| crystal | space group | system | expt. | theory | remark | calculated lowest direct band-gap energy E_dir [eV] |
|---|---|---|---|---|---|---|
| r-BN | - | - | BN (hexagonal (layered), P63/mmc): smallest direct gap = 6.42 eV (film, 300 K, photocurrent excitation spectroscopy) | r2SCAN+rVV10 | - | 5.323 |
| 2H delafossite AuAlO₂ (101̄0) surface | - | film 7.6 angstroms in thickness | - | HSE06@PBE | - | 2.656 |
| Li2PdO2 | Immm | (010) surface, 7.6 Å film | - | DFT (r2SCAN) | - | 1.720 |
| AlBN₂ (112̄0) surface | P3m1 | film 5.7 angstroms in thickness | - | HSE06@PBE | - | 3.552 |
| Pb₃Sn₂SeTe₄ (100) surface | I4mm | film 6.7 angstroms in thickness | - | DFT (r2SCAN) | - | 0.463 |
| ordered AlP₀.₅As₀.₂₅Sb₀.₂₅ (112̄0) surface | R3m | film 10.1 angstroms in thickness | - | DFT (PBE) | - | 0.828 |
| cubic CdSe (110) surface | F4̄3m | film 8.8 angstroms in thickness | bulk CdSe (sphalerite, F-43m): band gap = 1.7 eV (300 K, direct) | DFT-LDA | - | 1.202 |
| AgCuS | Cmcm | - | AgCuS (room-temperature orthorhombic (beta), Cmc21): band gap = 0.9 eV (optical diffuse reflectance) | LAK | - | 0.575 |
| delafossite LaCuO2 | R-3m | (10-10) surface, 6.7 Å film | - | hybrid DFT (HSE06) | - | 1.313 |
| GeSi₃C₃Sn (112̄0) surface | P3m1 | film 6.8 angstroms in thickness | - | DFT (PBE) | - | 0.450 |
| GaSe | C2/m | sheet, 1 layer | bulk GaSe (ε, P-6m2): smallest direct gap = 2.13 eV (single crystal, 4.2 K, magneto-optical absorption) | HSE06@PBE | - | 2.944 |
| rutile GeO₂ (100) surface | P4₂/mnm | film 4.4 angstroms in thickness | bulk GeO2 (rutile, P42/mnm): band gap = 4.6 eV (single crystal, spectroscopic ellipsometry) | HSE06@PBE | - | 4.563 |
| HfSSe | P3m1 | - | - | HSE06@PBE | - | 2.540 |
| ordered Cd₀.₂₅Hg₀.₂₅Zn₀.₅S (010) surface | Cm | film 3.9 angstroms in thickness | - | HSE06@PBE | - | 3.452 |
| CaZnF₄ (010) surface | Cmmm | film 14.1 angstroms in thickness | - | vdW-DF-cx | - | 4.674 |
| marcasite-type RuSb₂ (010) surface | - | film 16.7 angstroms in thickness | bulk RuSb2 (orthorhombic marcasite-type, Pnnm): smallest direct gap = 0.79 eV (single crystal, along c, infrared reflectivity) | hybrid DFT (HSE06) | doubtful: the step to a band edge, which was taken from another method's bands, may not hold here | 0.748 |